DFT results

[HSE06@PBE] silver sulfide bromide in No. 146, in the unit cell of Ag₃SI: computed band gap = 1.40 eV; vs measured: Ag3SBr (cubic anti-perovskite, Pm-3m): band gap 0.97 eV (film, photothermal deflection spectroscopy)
[GGA-PBEsol] Ni₂FeO₄ in No. 227, biaxial ε∥ = +0.5%, (001) plane (remark: doubtful): computed band gap = 0.00 eV
[GGA-PBE] Mg₂Cd₂S₃Te in No. 156: volume = 26.8 Å³/atom
[MACE-MPA-0 (machine-learned potential)] Sn₈CdMgSe₁₀ in No. 156: energy of formation = -0.40 eV/atom
[GGA-PBEsol] Bi2AlFeO6 in R3, -1.5% uniaxial strain along [0001] (remark: not the ground state): volume = 11.6 Å³/atom
[PBE+D3(BJ)] ReWS₃Se in No. 156: net moment = 0.04 μB/atom
[RPBE] SnCdO₂ in No. 123 (remark: doubtful: it includes the strain energy of another functional's geometry): energy of formation = -0.74 eV/atom
[GGA-PBE] M'-lutetium tantalate, -1% uniaxial strain parallel to [010]: computed band gap = 4.04 eV
[GGA-PBE] Hf₂Cu₂RbCsN₄ in No. 121, biaxial ε∥ = +1.5%, (001) plane: strain normal to the (001) plane = -0.629 %
[GGA-PBEsol] Be3MnAu3Hg in R3, -1.5% biaxial strain in the (0001) plane: lattice constant a = 6.975 Å, lattice constant c = 7.879 Å, density = 13.11 g/cm³, mean distance to the nearest neighbour = 2.433 Å, shortest distance from Be to its first shell of neighbours = 2.372 Å, longest distance from Be to its first shell of neighbours = 2.784 Å
[r²SCAN] Co₃MoLi₂O₈ in No. 9: largest spin moment on one atom = 0.810 μB
[GGA-PBEsol] PbCdLi₂ in No. 225: computed band gap = 0.00 eV